First-principles data

ErTiSb (erbium titanium antimonide) [I4/mmm]
functional: r2SCAN
average energy of a set of vacancies: 2.00 eV

MgGa2SiN4 [Pmn2_1]
functional: derived from HSE06, and from the study of self-trapping (r2SCAN+rVV10, with the carrier's self-interaction removed), with any spin-orbit correction
calculated E_g (incl. any SOC shift) − STH level depth: 3.79 eV

NbTe3 [Cmcm], scheme: MBD-FI, parts: layers
functional: HSE06 without dispersion (on r2SCAN+D4's structures)
HSE06 exfoliation energy without dispersion correction: 4.9 meV Å⁻²

Zr6FeBi2 intermetallic [P-62m]
functional: LDA
density ρ: 9.03 g/cm3
energy above the lowest-energy combination of other phases: -43 meV atom⁻¹
density of states at the Fermi energy: 1.03 per eV per atom

Y4PbS2 (yttrium lead sulfide) [Cmcm], (012)-oriented surface
functional: r2SCAN+rVV10
surface energy per unit area: 1.1 J/m2

SrSnO2 (strontium tin oxide) [Pmmn], (001)-oriented surface
functional: band alignment in G0W0 (on r2SCAN's bands)
ionisation energy of the most stable surface (G₀W₀): 6.36 eV
electron affinity χ at the G_0W_0 level: 3.93 eV

Ca24Co5AlO36 [P-3]
functional: r2SCAN+U
remark: the magnetic order is undecided
net magnetic moment μ: 0.1 Bohr magnetons per atom

Ni2ScSbO6 [R3]
functional: r2SCAN
site magnetic moment (max.): 1.61 μ_B
saturation magnetization: 0.00 T
energy by which FM order is favored over the best competing order: -26 meV per magnetic atom
expt.: ordered moment 1.72 μB (for Ni, 4 K, neutron powder diffraction)

Sr5O4 (strontium oxide) [I4/m], (100)-oriented surface
functional: r2SCAN
work function Φ: 2.4 eV

ZnBeGe2N4 [Pc]
functional: QSGW
calculated VBM–CBM gap: 5.0 eV

Li2CoO2 (lithium cobalt oxide) [P-3m1]
functional: r2SCAN
bulk modulus B: 125 GPa

perovskite InCrO3
functional: r2SCAN+rVV10
density ρ: 6.86 g/cm3
energy above the lowest-energy combination of other phases: 31 meV atom⁻¹
cohesive energy of the solid: 5.16 eV atom⁻¹

Mg4Al6O12S [I-43m], (310) surface
functional: r2SCAN
surface energy per unit area: 1.6 J/m2

MgAl2S4 (magnesium aluminum sulfide) [R-3m]
functional: HSE06+D3
calculated minimum vertical gap between the valence and conduction bands: 3.36 eV
density ρ: 2.48 g/cm3
energy above the lowest-energy combination of other phases: 60 meV atom⁻¹
expt.: MgAl2S4 (Pnma): band gap 4.33 eV (single crystal, 13 K, optical absorption)

GeSb2Te4 [R3m]
functional: r2SCAN+D4
interlayer slip barrier per unit area: 2.27 meV Å⁻²
sliding barrier ΔE_slide (larger value if there are two inequivalent gaps): 2.27 meV Å⁻²

Hf4CN3 [R-3m]
functional: r2SCAN
density ρ: 13.50 g/cm3
energy above the lowest-energy combination of other phases: 22 meV atom⁻¹
cohesive energy of the solid: 7.71 eV atom⁻¹
density of states at the Fermi energy: 0.26 per eV per atom